DFT results

- β-GaSe (space group P63/mmc), sheet, 4 layers: PET-OMat-S+D3(BJ) (machine-learned potential) cleavage energy 0.31 J/m²
- Au3Cu3Sn2 (space group Amm2), neutral H interstitial, 32-atom cell, from the pure elements: DFT (LDA) formation energy 0.49 eV
- PdPtSe2S2, 2D slab: HSE06@PBE electron affinity 3.92 eV
- Ga8TeSe7 (space group No. 156), Va_Ga^× (site 2 of 8), 48-atom host supercell, chemical potentials taken from the elemental phases: r2SCAN+D3(BJ) (remark: doubtful: it includes the strain energy of another functional's geometry) formation energy 2.94 eV
- (001) cubic scandium nitride surface, film 13.5 angstroms in thickness: WC surface energy 1.35 J/m²
- Ga2PAs (space group No. 26): DFT (LDA) volume 21.1 Å³ per atom
- cadmium chloride (CdCl2) (space group No. 166), 2D slab, 1 ML: PBE0@PBE calculated smallest direct gap 6.034 eV [lab value: bulk CdCl2 (R-3m): band gap = 6.4 eV (single crystal, near-normal-incidence reflectance)]
- RbNaH2 (space group No. 123): PBEsol+D3(BJ) (remark: doubtful: the cell and its end members may not have kept one structure) energy of mixing from NaH and RbH in the Fm-3m structure 111.4 meV/atom
- In2Ga3N5 (space group No. 5): DFT-PBEsol (remark: doubtful) mean electronic relative permittivity 7.570, long-wavelength refractive index (mean over directions) 2.751
- Hf7TiC4N4 (space group No. 25): DFT-PBE lattice constant a 3.236 Å, lattice constant b 9.075 Å, lattice constant c 6.479 Å
- aluminum nitride (AlN), slab model of the (001) surface, approx. thickness 8 Å, Ga instead of the outermost Al: revPBE electron affinity 3.25 eV
- gray selenium (Se), Sb_Se, substituted fraction x = 1/27: r2SCAN+D3(BJ) calculated gap between filled and empty levels 0.000 eV
- TiZrGeSi3 (space group No. 21): DFT-PBE volume 16.0 Å³ per atom
- NaLiNb2O6 (space group R3), F substituting for O (4-fold site), 1 in 24: DFT-PBEsol substitution energy -0.04 eV
- wurtzite cadmium sulfide (space group No. 186), Al_Cd, substituted fraction x = 1/18: DFT-PBEsol (remark: doubtful) substitution energy -0.14 eV
- 1T-tantalum disulfide (space group No. 164), 2D slab, 4-layer slab: PBE+D3(BJ) cleavage energy 0.62 J/m²